LiTl4AcO8 in R3m, rhombohedral was studied in r2SCAN, where its average volume per atom equals 15.7 Å3/atom.
Within r2SCAN+rVV10, Rb3Np2PuSe6 in C2/m, monoclinic is found to have an average volume per atom of 31.9 Å3/atom.
Within r2SCAN+rVV10, K2SiSeS2 in C2/m is found to have an average volume per atom of 27.6 Å3/atom.
Within r2SCAN, Co5PdSe8 in F-43m, cubic is found to have an average volume per atom of 17.9 Å3/atom.
Sr2Ni2Au in Immm, orthorhombic was studied in r2SCAN, where its average volume per atom equals 21.7 Å3/atom.
Within r2SCAN, Zr3Ni8Ga in R3m, rhombohedral is found to have an average volume per atom of 13.3 Å3/atom.
Within r2SCAN, HfNiGa2 in I4mm, tetragonal is found to have an average volume per atom of 15.0 Å3/atom. In experiments on it, the volume is 15.16 Å³/atom (diffraction).
Within r2SCAN+rVV10, C22H32NiO4P2S4 in P-1, triclinic is found to have an average volume per atom of 9.9 Å3/atom.